Computed values

crystal; space group; system; theory; remark; result; lab value
ordered GaP0.25As0.75; Pc; ε_biax = +3% in the (010) plane; DFT (PBEsol); doubtful: the gap is so narrow that the bands may be inverted; directionally averaged hole effective mass (harmonic mean) 0.050 mₑ; -
monoclinic AlGaO3; C2/m; -; DFT (PBEsol); -; computed band gap Eg 2.99 eV; AlGaO3 (alloy, R-3c): band gap 6.45 eV (film, XPS energy-loss onset)
MoS8Sn3; R-3m; ε_biax = +2% in the (0001) plane; DFT (PBE); -; ε⊥ (normal to the (0001) plane) -0.815 %; -
TiHfO4; Cmmm; -1.6% biaxial strain in the (001) plane; GLLB-SC; -; directionally averaged hole effective mass (harmonic mean) 2.069 mₑ; -
orthorhombic Se2Si; -; ε_biax = +3% in the (100) plane; r2SCAN+D3(BJ); -; "unit cell dimension a 5.835 angstrom; unit-cell edge length c 6.014 angstrom; ρ 3.536 g/cm^3; avg. NN distance rNN 2.293 angstrom; min. Si–1NN distance 2.293 angstrom; longest Si–neighbour distance in the first coordination sphere 2.293 angstrom"; "Se2Si (Ibam): a = 6.003 Å (quoted from Pearson's Handbook, on the paper's own axes); unstrained Se2Si (Ibam): density 3.65 g/cm³"
LaOs3Si2; P6/mmm; -; PW91; -; computed band gap Eg 0.00 eV; -
Ni3Pd3Al2; R3m; at 20 GPa; DFT (PBEsol); -; cell volume per atom 11.7 Å³/atom; -
AsBGaP; R3m; under uniaxial strain of -0.75% in the [1-100] direction; DFT (r2SCAN); -; computed lowest direct band-gap energy E_dir 1.471 eV; -
PbPdPtSb; P3m1; -; PET-MAD-S 1.6 (machine-learned potential); -; lowest ω_opt(Γ) (< 0 if imaginary) 75.67 cm^-1; -
PtPdNi2Si4; Pm; -; PET-OMat-S (machine-learned potential); -; formation energy per atom -0.53 eV/atom; -
cubic NiO; -; -; DFT (PBE); not the ground state; net magnetic moment μ 0.89 Bohr magnetons per atom; -
FeZnS3O8; C2; -; PBE+U; -; maximum site-projected spin moment 3.760 Bohr magnetons; -
Mg2SnSiN4; C2; at 12 GPa; DFT (r2SCAN); -; "unit cell dimension a 9.847 angstrom; unit cell dimension b 4.609 angstrom; unit-cell edge length c 9.061 angstrom; ρ 4.589 g/cm^3; avg. NN distance rNN 1.857 angstrom; min. Mg–1NN distance 2.006 angstrom"; -
Al4CuPt; P4/mmm; -; DFT (PBEsol); -; formation energy per atom -0.34 eV/atom; -
Mg2Si; Fm-3m; -; PBE+D3; -; "isotropic shear modulus μ (Hill approximation) 47.91 GPa; Hill-averaged Young's modulus 112.2 GPa; single-crystal elastic constant C11 120.2 GPa; single-crystal elastic constant C12 25.19 GPa; single-crystal elastic constant C44 48.17 GPa"; shear modulus 47.6 GPa (single crystal, isotropic average of measured single-crystal elastic constants), Young's modulus 110 GPa (resonant ultrasound), C11 121 GPa, C12 22 GPa (single crystal, 298 K, adiabatic), C44 46.4 GPa (300 K)
YScIn2N4; Pmm2; Pmm2 order with 46% unlike pairs; PET-OMat-S (machine-learned potential); -; cell volume per atom 13.1 Å³/atom; -
AlSb; Cmcm; under uniaxial strain of -1.5% in the [010] direction; PET-OMat-S (machine-learned potential); without LO-TO splitting; highest-frequency Γ mode without LO–TO splitting 236 cm^-1; unstrained AlSb (F-43m): highest zone-centre phonon 319 cm⁻¹ (infrared reststrahlen reflectivity)
AgO2Sc; P4/mmm; -; DFT (r2SCAN); doubtful; DOS near EF (about ±0.2 eV) 0.238 states/eV per atom; -
Ba2O6SnTi; Amm2; -; DFT (PBEsol); -; cell volume per atom 13.6 Å³/atom; -
hcp Ag; P63/mmc; ε_biax = -3% in the (0001) plane; SCC-DFTB (tight binding); -; lowest ω_opt(Γ) (< 0 if imaginary) 37.99 cm^-1; -
AlB3N4; C2/m; +0.5% biaxial strain in the (001) plane; r2SCAN+rVV10; -; CBM effective mass 0.86 mₑ; -
AlInO3; R3c; -; HSE03; -; computed band gap Eg 3.82 eV; -
ordered inverse spinel Mg2O4Ti; -; ε_biax = -1.5% in the (001) plane; AM05; -; cell volume per atom 10.6 Å³/atom; -
LaNbO7Y2; Cmcm; -; revTPSS; -; computed band gap Eg 3.09 eV; -